Crystal, Symmetry, Case, Theory, Remark, Result, experimental value
tetragonal LaAgPb₂, "P4/nmm, no. 129", on the lattice of LaAgSb2, optB88-vdW, -, theoretical energy band gap 0.00 eV, -
GaSb, -, -2% biaxial strain in the (001) plane, PBE, -, V/N 29.6 Å^3/atom, -
fcc Ca, Fm-3m, -4.5% biaxial strain in the (001) plane, r2SCAN, -, theoretical energy band gap 0.00 eV, "unstrained Ca (fcc, Fm-3m): band gap = 0 eV (a metal, no gap)"
hcp Y, -, -, PBEsol, -, "near-Fermi-level density of states (DOS, window half-width ≈ 0.2 eV) 1.943 states/eV per atom; average vF 2.592 10⁵ m/s; Hill shear modulus 26.69 GPa; Young's modulus (Voigt–Reuss–Hill average) 66.15 GPa; elastic constant C11 76.82 GPa; elastic constant C12 23.56 GPa", "shear modulus = 25.6 GPa (hexagonal), Young's modulus = 66.2 GPa, C11 = 77.9 GPa (295 K, measured values compiled by Hearmon), C12 = 29.2 GPa (α, single crystal)"
rorisite (CaFCl), -, +3% biaxial strain in the (001) plane, r2SCAN, -, theoretical minimum vertical band gap 6.333 eV, -
Cu2ZnO3, P-3m1, -, r2SCAN, -, "near-Fermi-level density of states (DOS, window half-width ≈ 0.2 eV) 0.702 states/eV per atom", -
rocksalt BaTe, -, -0.75% uniaxial strain along [110], WC, -, theoretical minimum vertical band gap 1.784 eV, -
cubic CaPb₃, "Pm3̄m, no. 221", -, PBEsol, -, V/N 28.8 Å^3/atom, volume = 29.25 Å³/atom (diffraction)
hexagonal MgCu₂, "P6/mmm, no. 191", -, PBEsol, -, ρph(300 K) in the ab plane 4.926 μΩ·cm; c-axis electron-phonon resistivity at 300 K 7.695 μΩ·cm; electron-phonon coupling strength λ 0.378; mean free path of electrons at 300 K 13.93 nm, "MgCu2 (Fd-3m): resistivity = 5.24 μΩ cm (298 K), resistivity = 5.24 μΩ cm (298 K, printed as conductivity)"
tetragonal HfRuNiSi₂, "I4̄m2, no. 119", -, r2SCAN, -, "near-Fermi-level density of states (DOS, window half-width ≈ 0.2 eV) 0.414 states/eV per atom", -
trigonal Rb₂PtC₂, "P3̄m1, no. 164", -, LDA, -, theoretical energy band gap 1.01 eV, -
KMgBi, P4/nmm, -, MS2, -, V/N 33.7 Å^3/atom, -
cubic perovskite CsCdBr3, Pm-3m, -, PBEsol, without LO-TO splitting, top zone-centre optical mode 155 1/cm, -
Hf2Ni, I4/mcm, -, PBEsol, -, ρph(300 K) in the ab plane 124.7 μΩ·cm; c-axis electron-phonon resistivity at 300 K 99.95 μΩ·cm; electron-phonon coupling strength λ 0.587; mean free path of electrons at 300 K 2.159 nm, -
NaN3, R-3m, -, LDA, -, harmonic mean of the directional hole effective masses 1.971 mₑ; elastic constant C11 40.19 GPa; elastic constant C12 20.06 GPa; elastic constant C13 30.89 GPa; elastic constant C33 123.8 GPa, -
hexagonal KZnAs, "P6̄m2, no. 187", -, HSE06@PBE, -, theoretical minimum vertical band gap 1.215 eV, -
B1 NaF, -, +2% uniaxial strain along [111], PBE+D3, -, theoretical energy band gap 6.36 eV, "unstrained NaF (NaCl structure, Fm-3m): band gap = 11.6 eV"
α-quartz SiO2, P3121, "+1% biaxial strain in the (0001) plane, other dimensions held", HSE06@PBE, -, theoretical energy band gap 7.61 eV, "unstrained SiO2 (quartz, P3121): band gap = 9.0 eV (approximate)"
rocksalt MgS, "Fm3̄m, no. 225", -, RPBE, -, V/N 18.3 Å^3/atom, volume = 17.61 Å³/atom (diffraction)
InAuPdSb, P3m1, -, PET-OMat-S (machine-learned potential), -, E_form -0.32 eV atom⁻¹, -
tetragonal ordered AlAs₀.₅Sb₀.₅, "P4̄m2, no. 115", "+1.5% biaxial strain in the (001) plane, other dimensions held", PET-OMat-S (machine-learned potential), -, strain energy Es 4.712 meV/atom; average in-plane stress (tensile positive) 1.813 GPa, -
TiNbC2, P4/mmm, 1 + 1 superlattice, r2SCAN, -, ρλ product along [001] 9.624 10⁻¹⁶ Ω m², -
HfZrCN, P4/mmm, -, r2SCAN, without LO-TO splitting, top zone-centre optical mode 542 1/cm, -
trigonal ordered PbS₀.₅Se₀.₅, "P3m1, no. 156", -, PBEsol, doubtful, "relative permittivity εr (electronic contribution, averaged over directions) 10.83; orientationally averaged refractive index in the long-wavelength limit 3.291", -